Calculated properties

| compound | symmetry | system | observed | functional | remark | result |
|---|---|---|---|---|---|---|
| polar orthorhombic (Pca21) Hf0.5Zr0.5O2 with Mg on 3.12% of the cation sites and compensating vacancies on 1.56% of the O sites | - | (111) film at +2% biaxial strain, one quasi-random Zr16Hf15MgO63 cell | - | r²SCAN+rVV10 | not checked against measurements | lattice constant a 5.290 Å; unit-cell parameter b 5.084 Å; unit-cell edge c 5.102 Å |
| polar Pca2₁ HfO2 containing Gd on 6.25% of cation sites together with compensating O-site vacancies on 1.56% of O sites | - | (001) film at +1% biaxial strain, one quasi-random Hf30Gd2O63 cell | - | r2SCAN meta-GGA | not checked against measurements | lattice constant a 5.320 Å; unit-cell parameter b 5.100 Å; unit-cell edge c 5.063 Å |
| C40 tantalum disilicide | P6222, No. 180 | - | a = 4.783, c = 6.565 Å (hexagonal) | r2SCAN meta-GGA | - | a 4.7767 Å; unit-cell edge length c 6.5566 Å |
| AlN (wurtzite), Ca content 25% and Ge content 25% of cation sites | - | stress-free, one quasi-random Al24Ca12Ge12N48 cell | - | DFT-LDA | not checked against measurements | lattice constant a 3.257 Å; unit-cell edge c 5.140 Å |
| w-BeO:Zn with Zn at 8.33% of cation sites | - | stress-free, one quasi-random Be44Zn4O48 cell | - | r²SCAN+rVV10 | not checked against measurements | lattice constant a 2.735 Å; unit-cell edge c 4.435 Å |
| layered hexagonal (held flat) GaN with Lu on 16.7% of the cation sites | - | clamped to the wurtzite phase's (0001) plane at 0% biaxial strain, one quasi-random Ga40Lu8N48 cell | - | DFT (PBEsol) | not checked against measurements | lattice constant a 3.269 Å; unit-cell edge c 5.051 Å |
| planar-constrained hexagonal h-AlN with 20.8% of the cations replaced by Sc | - | stress-free, one quasi-random Al38Sc10N48 cell | - | r²SCAN+rVV10 | - | lattice constant a 3.375 Å; unit-cell edge c 4.235 Å |
| LiRuGa2 | Fm-3m | - | a = 6.077 Å (diffraction) | DFT (PBEsol) | - | a 5.9813 Å |
| AlN (wurtzite), Si content 6.25% of cation sites, compensating cation vacancies 2.08% of cation sites | - | stress-free, one quasi-random Al44Si3N48 cell | - | DFT-LDA | not checked against measurements | lattice constant a 3.080 Å; unit-cell edge c 4.938 Å |
| layered hexagonal (held flat) GaN with Be on 12.5% of the cation sites and compensating vacancies on 4.17% of the N sites | - | stress-free, one quasi-random Ga42Be6N46 cell | - | r²SCAN+rVV10 | not checked against measurements | lattice constant a 3.276 Å; unit-cell edge c 4.675 Å |
| cesium copper selenide CsCu4Se3 | P4/mmm, No. 123 | - | a = 4.09, c = 10.07 Å | r2SCAN meta-GGA | - | a 4.073 Å; unit-cell edge length c 10.180 Å |
| polar orthorhombic (Pca21) HfO2 with Ca on 6.25% of the cation sites and compensating vacancies on 3.12% of the O sites | - | (111) film at 0% biaxial strain, one quasi-random Hf30Ca2O62 cell | - | r2SCAN meta-GGA | not checked against measurements | lattice constant a 5.253 Å; unit-cell parameter b 5.036 Å; unit-cell edge c 5.104 Å |